Computed values

When CrO (space group P2/c) is calculated with r²SCAN+U, the volume is 11.5 Å³/atom.
We ran r²SCAN on NdZn3 (space group Pnma) and found that its volume is 19.2 Å³/atom.
We ran r²SCAN on Pd2ZnP (space group Pmn21) and found that its volume is 14.8 Å³/atom.
We ran HSE on FeF₄ (space group P2₁/c) and found that its volume is 14.6 Å³/atom.
We ran r²SCAN on NiFe₄P (space group P3̄m1) and found that its volume is 11.2 Å³/atom.
When 1T-ZrS₂ is calculated with r²SCAN+D4, the volume is 23.2 Å³/atom.
When Sr2AlOsO6 (space group Cmmm) is calculated with r²SCAN, the volume is 11.6 Å³/atom.
We ran r²SCAN on Mn₁₂Ge₄N₃ (space group P4/m) and found that its volume is 13.0 Å³/atom.
We ran r²SCAN on BiSnCu₇ (space group P4/nmm) and found that its volume is 15.5 Å³/atom.
When AuCa₂Sb (space group Cmcm) is calculated with r²SCAN+rVV10, the volume is 29.6 Å³/atom.
We ran r²SCAN on Gd₂ONF (space group P3m1) and found that its volume is 14.5 Å³/atom.
When RbGaCr2O8 (space group C2/m) is calculated with r²SCAN, the volume is 15.6 Å³/atom.
We ran r²SCAN on cerussite (PbCO3) (space group Pnma) and found that its volume is 13.5 Å³/atom. When PbCO3 (Pnma) is measured, the volume is 13.50 Å³/atom (diffraction).
When monoclinic Nb6C5 (space group C2/m) is calculated with GGA-PBE, the volume is 12.3 Å³/atom. In experiments on it, the volume is 12.00 Å³/atom (diffraction).
When Dion–Jacobson Ta₂LaCsO₇ is calculated with r²SCAN, the volume is 15.8 Å³/atom.
When ZnMnLiAs₂ (space group I4̄) is calculated with r²SCAN, the volume is 19.6 Å³/atom.
We ran r²SCAN on Ra₃N₆C₂ (space group C2/m) and found that its volume is 20.9 Å³/atom.
We ran r²SCAN+U on Mo₃O₈ (space group Cmmm) and found that its volume is 13.4 Å³/atom.
When HfMnO₄ (space group P2/c) is calculated with r²SCAN+rVV10, the volume is 10.1 Å³/atom.
When Ge₃As₄O₁₂ (space group R3) is calculated with GGA-PBE, the volume is 25.9 Å³/atom.
When BeCuIr₂Tb₂ (space group C2/m) is calculated with r²SCAN, the volume is 16.5 Å³/atom.
We ran r²SCAN on Lu₂AsO₂ (space group I4/mmm) (spin-unpolarized) and found that its volume is 17.0 Å³/atom.
When Na₃SbS₃ (space group R3c) is calculated with GGA-PBE, the volume is 24.7 Å³/atom.
When FeRbBr₃ (space group I4/mcm) is calculated with r²SCAN, the volume is 29.0 Å³/atom.
When Fe₂BaO₄ (space group C2) is calculated with r²SCAN+U, the volume is 15.9 Å³/atom. When Fe2BaO4 (Cmc21) is measured, the volume is 15.47 Å³/atom (diffraction).
When AlGaHf (space group Imma) is calculated with r²SCAN, the volume is 16.7 Å³/atom.
When Ir₇Lu₄Si₆ (space group Im3̄m) is calculated with r²SCAN, the volume is 16.0 Å³/atom.
We ran HSE on Pb₂Cl₃F (space group C2) and found that its volume is 28.0 Å³/atom.
We ran r²SCAN on Rh₂LaAs₂ (space group P4/nmm) and found that its volume is 18.6 Å³/atom.
We ran r²SCAN on PtK₂Te (space group Cmcm) and found that its volume is 30.8 Å³/atom.
We ran r²SCAN+U on Rh₂CoSrO₆ (space group P312) and found that its volume is 13.4 Å³/atom.
When Mg₄O₁₃S₃ (space group I4̄3m) is calculated with GGA-PBE, the volume is 12.8 Å³/atom.